First-principles data

With PBE+D3(BJ), we obtain for ZrTe2 in P-3m1 (+3% biaxial strain in the (0001) plane) (remark: without LO-TO splitting) a highest zone-center phonon frequency of 213 cm-1. Calculations on Mo₃VS₂Te₆ in #25 (biaxially strained by +3% in the (010) plane) with LDA yield a volume of 23 Å³/atom. Calculations on PtSe₂ in #164 (using the PtS₂ cell parameters) with r2SCAN yield a density of states within about 0.2 eV of the Fermi level of 0.220 states/eV per atom. Calculations on ScBi2AlO6 in P-6m2 with r2SCAN yield a bulk modulus of 160 GPa. With LDA, we obtain for an isolated sheet of GeSe (strained -1% along both in-plane axes) a computed band gap of 0.7 eV. Calculations on SiSn in #51 (biaxially strained by -0.75% in the (001) plane) with PBE yield a volume of 27 Å³/atom. With r2SCAN, we obtain for SrSe₂ in #139 a mean electron effective mass of 0.49 m_e. In the lab, unstrained RbBr (Fm-3m) shows a band gap of 7.7 eV (single crystal). With GW (G₀W₀@PBE), we obtain for rock salt RbBr ((110)-plane biaxial strain: +3%, cell clamped out of plane) a computed band gap of 6.5 eV. Calculations on In₂Ga₃PSb₄ in #160 with PET-MAD-S 1.6 (machine-learned potential) yield a formation energy of -0.2 eV/atom. With PBE, we obtain for HfTiN2 in P-6m2 a formation energy of -1.6 eV/atom. Calculations on Rb₄NCl in #12 with PBEsol yield a lattice constant a of 14.99 Å, a lattice constant b of 4.518 Å, a lattice constant c of 8.217 Å, a density of 2.373 g/cm³, a mean distance to the nearest neighbour of 2.887 Å and a β of the conventional cell of 100.0 °. In experiments on PbSe (Fm-3m), the band gap is 0.26 eV (NaCl type, at L). Calculations on rock salt PbSe with GW (G₀W₀@PBE) yield a computed band gap of 0.4 eV. Calculations on LiInO2 in R-3m with PBE+D3(BJ) (remark: without LO-TO splitting) yield a highest zone-center phonon frequency of 478 cm-1. Calculations on Al₃In₂N₃Sb₂ in #8 with PBEsol yield a volume of 18 Å³/atom. Calculations on PdNi in #187 with SCAN yield a computed band gap of 0.0 eV. Calculations on KTiHf₂O₆ in #12 with MACE-MPA-0 (machine-learned potential) yield a lowest optical phonon at the zone centre (negative if imaginary) of -57.27 cm⁻¹. Calculations on Ga₄Al₂P₅As in #25 (-1% [010] uniaxial strain) with PET-OMAD-S (machine-learned potential) yield a volume of 21 Å³/atom. Calculations on alpha-AlAsO₄ (biaxially strained by +4.5% in the (0001) plane) with PBEsol yield a strain normal to the (0001) plane of -1.760 %. With SevenNet-0 (machine-learned potential), we obtain for Ir2PdNiSi4 in Pm (remark: doubtful: it relaxed to a cell whose proportions differ from the given one's by over 8%) a volume of 14 Å³/atom. Calculations on SnSi₁₃ in #146 (using the GeSi₁₃ cell parameters) with PBEsol yield a computed smallest direct gap of 1.256 eV. In the lab, PbZrO3 (Pbam) shows a volume of 14.27 Å³/atom (100 K, diffraction). With PBE, we obtain for cubic PbZrO₃ in #221 a volume of 15 Å³/atom. With PBEsol, we obtain for Na₂PtH₄ in #139 a shear modulus (Hill average) of 13.41 GPa, a Young's modulus (Hill average) of 34.25 GPa, an elastic constant C11 of 52.24 GPa, an elastic constant C12 of 10.67 GPa and an elastic constant C13 of 13.69 GPa. Calculations on CuGaAsCl in #160 with LDA (remark: doubtful) yield a mean Fermi velocity of 6.111 10⁵ m/s. With vdW-DF-cx, we obtain for Heusler ZnCo₂Ge (using the FeCo₂Ge cell parameters) a net magnetic moment of 0.0 μB/atom. With PBE, we obtain for LaCuAsCl in R3m a density of 3.812 g/cm³, a mean distance to the nearest neighbour of 2.379 Å, a lattice constant a of 4.648 Å, a lattice constant c of 21.85 Å and a mean distance from the As site to its first shell of neighbours of 2.239 Å. With HSE06@PBE, we obtain for an isolated sheet of In₃GaSe₃S (strained +0.75% along both in-plane axes) a computed smallest direct gap of 2.440 eV. In experiments on Pb2FeTaO6 (alloy, R3m) at ambient pressure, the ordered moment is 3.08 μB (for Fe, 10 K, neutron powder diffraction). Calculations on Pb₂FeTaO₆ in #225 (at a pressure of 4 GPa) with PBE yield a largest spin moment on one atom of 3.983 μB. Calculations on Mn₃RhN in #221 (at a pressure of 3 GPa) with LDA (remark: without LO-TO splitting) yield a highest zone-center phonon frequency of 633 cm-1. With PET-OMAD-S (machine-learned potential), we obtain for In3ScAl2N6 in Cm (remark: without LO-TO splitting) a highest zone-center phonon frequency of 678 cm-1. With PBEsol, we obtain for Ba₂TaRuO₆ in #123 (-2% [100] uniaxial strain) a net magnetic moment of 0.0 μB/atom. Calculations on In2AlSb3 in C2221 with LDA yield a formation energy of -0.1 eV/atom. In the lab, unstrained TiO2 (P42/mnm) shows a volume of 10.38 Å³/atom (diffraction). Calculations on rutile TiO₂ in #136 (biaxially strained by -3% in the (001) plane) with PET-OMat-S+D3(BJ) (machine-learned potential) yield a volume of 10 Å³/atom.